First-principles data

Crystal  Space group  System  measured  Functional  Remark  Energy of formation [eV per atom]
Hf2Mo2CN3  R-3m  -  -  SCAN  doubtful: it includes the strain energy of another functional's geometry  -0.85
Ti₃NiSi₈  Pm3̄m, #221  -  -  MACE-MPA-0 (machine-learned potential)  -  -0.12
Na₂Hf₂O₅  P4/mmm, #123  -  -  GGA-PBE  -  -2.76
GaAl2P3  Cmc21  Cmc21 order with 44% unlike pairs  -  GGA-PBE  -  -0.56
MgPt4Sn  F-43m  -  -  GGA-PBE  -  -0.36
Eu₃Pd₄In₄  I4̄3m, #217  -  -  GGA-PBEsol  -  -0.58
NaLiLa₂Hf₄O₁₂  P1, #1  -  -  MACE-MPA-0 (machine-learned potential)  -  -3.46
rutile-type MnF₂  -  -  formation enthalpy -856.2 kJ/mol (powder, 298 K, solid-electrolyte emf against Ni/NiF2)  r²SCAN  -  -2.91
In₂GaAl₃P₆  P3m1, #156  -  -  GGA-PBE  -  -0.44
Cs₂PdBr₃Cl  Amm2, #38  -  -  optB88-vdW  -  -1.53
Ta₂MoCo₉  R3̄m, #166  -  -  GGA-PBEsol  -  -0.22
TaNb5As2P4  Imm2  -  -  GGA-PBEsol  -  -0.96
Cs₂Zn₃N₂Se  P6/mmm, #191  -  -  GGA-PBE  -  -0.17
MoSeTe  -  2D form  -  PET-MAD-S 1.6 (machine-learned potential)  -  -0.49
TiSiO₄  Pmn2₁, #31  -  -  GGA-PBEsol  -  -2.94
Ni₂AuGe  Fm3̄m, #225  -  -  BLYP  -  0.06
Ga₂AlNAs₂  Imm2, #44  -  -  PBE+D4  -  -0.32
WVS₂Se₂  P3m1, #156  -  -  PBE+D3(BJ)  -  -0.80
Cd4SnSiO8  F-43m  -  -  GGA-PBE  -  -1.45
LaYRh₆Ga₄  P6/mmm, #191  -  -  r²SCAN  doubtful: it includes the strain energy of another functional's geometry  -0.85
MoFe₂B₄  Immm, #71  -  -  PET-OMat-S (machine-learned potential)  -  -0.39
akimotoite (MgSiO₃)  R3̄, #148  -  formation enthalpy -1486.6 kJ/mol (ilmenite, 298 K)  GGA-PBE  -  -2.68
Hf₂SeSH₄  P4/mmm, #123  -  -  LDA  doubtful: it includes the strain energy of another functional's geometry  -0.34
ordered Si₀.₂₅Ge₀.₇₅  R3m, #160  -  -  GGA-PBEsol  -  0.01
PtPd₃Ge₂Si₂  Amm2, #38  -  -  MACE-MPA-0 (machine-learned potential)  -  -0.45
Ba₂CaHf₃O₉  Amm2, #38  -  -  WC  doubtful: it includes the strain energy of another functional's geometry  -3.39
LaAl₂ScO₆  P3m1, #156  -  -  GGA-PBE  -  -2.76
Fe₅Co₃Pt₂  P4/mmm, #123  -  -  rev-vdW-DF2  doubtful: it includes the strain energy of another functional's geometry  -0.07
MgGeTi₂O₆  R3, #146  -  -  MACE-MPA-0 (machine-learned potential)  -  -2.68
PbTaNb₂O₆  Amm2, #38  -  -  GGA-PBE  doubtful: it includes the strain energy of another functional's geometry  -1.95
HfWO₅  Pmm2, #25  -  -  GGA-PBEsol  -  -2.66
NaAuBr₂  R3̄m, #166  -  -  r²SCAN  -  -0.87